compound	symmetry	system	theory	remark	result	observed
NbVAl<sub>6</sub>	P4/mmm, tetragonal	-	r2SCAN+SOC	-	cell volume per atom 15.1 Å³ per atom	-
HfPt<sub>3</sub>S<sub>8</sub>	P-3m1, trigonal	-	DFT (LDA)	doubtful: it relaxed to a cell whose proportions differ from the given one's by over 8%	calculated VBM–CBM gap 0.00 eV	-
Na<sub>2</sub>GeN<sub>2</sub>	I4/mmm, tetragonal	-	GAM	-	lowest ω<sub>opt</sub>(Γ) (< 0 if imaginary) 103.0 cm-1	-
CdLaLuSiO<sub>6</sub>	R3, rhombohedral	on the lattice of MgLaLuSiO6	DFT-PBEsol	-	lowest ω<sub>opt</sub>(Γ) (< 0 if imaginary) 121.8 cm-1; ⟨ε<sub>∞</sub>⟩ 4.644; long-wavelength refractive index n<sub>∞</sub> averaged over polarisation directions 2.155; linear birefringence (e-ray index minus o-ray index) -0.080	-
CrC	Cmcm, orthorhombic	-	DFT-PBEsol	-	E<sub>f</sub> 0.20 eV/atom	-
ZrNiAl	P6<sub>3</sub>/mmc, hexagonal	-	DFT-PBEsol	-	lowest ω<sub>opt</sub>(Γ) (< 0 if imaginary) 116.8 cm-1; 300 K lattice-scattering resistivity in the basal plane 38.70 μΩ·cm; c-axis electron-phonon resistivity at room temperature 22.10 μΩ·cm; e-ph coupling constant 0.481; mean free path of electrons at room temperature 4.790 nm	-
BaSrZnTeO6	F-43m	-	LDA+U	-	average electron effective mass 0.24 m_0	-
Ga<sub>5</sub>Al<sub>2</sub>As<sub>4</sub>Sb<sub>3</sub>	R3m, rhombohedral	-	DFT-r2SCAN	-	lowest ω<sub>opt</sub>(Γ) (< 0 if imaginary) 31.89 cm-1	-
BeZn<sub>4</sub>S<sub>5</sub>	I-4m2, tetragonal	-	HISS	-	calculated minimum direct band gap 4.323 eV; directionally averaged hole effective mass (harmonic mean) 0.441 m_0; polycrystalline shear modulus in the Voigt-Reuss-Hill approximation 42.16 GPa; E<sub>VRH</sub> 108.7 GPa; elastic tensor component C<sub>11</sub> 149.7 GPa; elastic tensor component C<sub>12</sub> 37.13 GPa	-
CoPdNi<sub>4</sub>	Cmmm, orthorhombic	-	r2SCAN+rVV10	-	magnetization M 0.89 μ_B/atom	-
Ag<sub>2</sub>HfCl<sub>6</sub>	R-3, rhombohedral	-	DFT-PBEsol	-	E<sub>f</sub> -1.24 eV/atom	-
In<sub>3</sub>Ga<sub>2</sub>AlP<sub>6</sub>	P-4m2, tetragonal	-	PET-OMat-S (machine-learned potential)	-	elastic tensor component C<sub>44</sub> 48.67 GPa; Poisson's ratio (Hill) 0.269; empirically predicted hardness H<sub>V</sub> 5.653 GPa; polycrystalline P-wave velocity 5.371 km/s; transverse acoustic velocity v<sub>T</sub> in polycrystalline form 3.022 km/s; Θ<sub>D</sub> (elastic) 349.4 K	-
Bi2O2S	Pnnm	+1% uniaxial strain along [001]	PET-MAD-S 1.6 (machine-learned potential)	without LO-TO splitting	highest optical phonon frequency at Γ 534 cm-1	-
Ba4O3	P-43m	+2.4% biaxial strain in the (111) plane	DFT (LDA)	-	cell volume per atom 30.2 Å³ per atom	-
Ti<sub>4</sub>WCu<sub>3</sub>	P4/mmm, tetragonal	-	DFT (LDA)	doubtful: it includes the strain energy of another functional's geometry	E<sub>f</sub> -0.03 eV/atom	-
K4PtP2S8	P-1	-	DFT-PBEsol	-	lowest ω<sub>opt</sub>(Γ) (< 0 if imaginary) 41.83 cm-1	-
ordered In<sub>0.4</sub>Ga<sub>0.2</sub>Al<sub>0.4</sub>N	R3m, rhombohedral	-	SevenNet-0 (machine-learned potential)	-	polycrystalline shear modulus in the Voigt-Reuss-Hill approximation 75.07 GPa; E<sub>VRH</sub> 195.1 GPa; elastic tensor component C<sub>11</sub> 279.2 GPa; elastic tensor component C<sub>12</sub> 108.3 GPa; elastic tensor component C<sub>13</sub> 88.57 GPa; elastic tensor component C<sub>33</sub> 332.9 GPa	-
Zn<sub>3</sub>SSe<sub>2</sub>	Cc, monoclinic	-	DFT-r2SCAN	-	E<sub>f</sub> -0.89 eV/atom	-
BeMgCd<sub>2</sub>Te<sub>2</sub>Se<sub>2</sub>	Cmm2, orthorhombic	-	AM05	-	cell volume per atom 27.7 Å³ per atom	-
MgCd<sub>2</sub>CuO<sub>4</sub>	R3m, rhombohedral	-	PET-OMat-S (machine-learned potential)	-	bulk modulus B 99 GPa	-
LiNO3	R-3c	-	PBEsol+U	-	cell volume per atom 9.5 Å³ per atom	-
Na<sub>2</sub>MgZrTe<sub>4</sub>	P2/m, monoclinic	-	DFT-HSE06	-	calculated minimum direct band gap 0.739 eV	-
VPd<sub>2</sub>Al	Fm-3m, cubic	on the lattice of VNi2Al	SevenNet-0 (machine-learned potential)	-	lowest ω<sub>opt</sub>(Γ) (< 0 if imaginary) 199.0 cm-1	-
CoCu<sub>7</sub>	Fmmm, orthorhombic	-	DFT-PBEsol	-	cell volume per atom 11.2 Å³ per atom	-
PbH<sub>4</sub>	C2/c, monoclinic	at 8 GPa	rVV10	-	calculated VBM–CBM gap 0.00 eV	-
rocksalt CsF	Fm-3m, cubic	+0.75% biaxial strain in the (001) plane	DFT-PBEsol	doubtful	directionally averaged hole effective mass (harmonic mean) 1.783 m_0	-
ordered Cd<sub>0.5</sub>Hg<sub>0.5</sub>S	I-42d, tetragonal	+1.5% biaxial strain in the (100) plane	DFT-HSE06	-	calculated minimum direct band gap 1.130 eV; strain energy per atom 1.751 meV/atom; half-trace of the in-plane stress tensor (compression negative) 0.723 GPa	-
ordered In<sub>0.25</sub>Ga<sub>0.5</sub>Al<sub>0.25</sub>Sb<sub>0.75</sub>As<sub>0.25</sub>	P1, triclinic	-	DFT-PBEsol	doubtful: the gap is so narrow that the bands may be inverted	directionally averaged hole effective mass (harmonic mean) 0.060 m_0	-
ordered YSc<sub>0.5</sub>In<sub>0.5</sub>N<sub>2</sub>	P4/mmm, tetragonal	+3% biaxial strain in the (001) plane, other dimensions held	DFT-r2SCAN	-	average distance from each atom to its closest neighbor 2.371 angstrom; shortest In–X distance (X in the first shell) 2.371 angstrom; longest In bond length in the first coordination shell 2.454 angstrom	-
InGaPBi	P3m1, trigonal	on the lattice of InGaPSb	DFT-r2SCAN	-	calculated VBM–CBM gap 0.00 eV	-
BaIr<sub>2</sub>Ni	R-3m, rhombohedral	-	MACE-MPA-0 (machine-learned potential)	without LO-TO splitting	highest optical phonon frequency at Γ 190 cm-1	-
periclase (MgO)	-	+4.5% shear strain between [001] and [110]	B1WC	-	calculated minimum direct band gap 6.084 eV	unstrained MgO (Fm-3m): band gap = 7.8 eV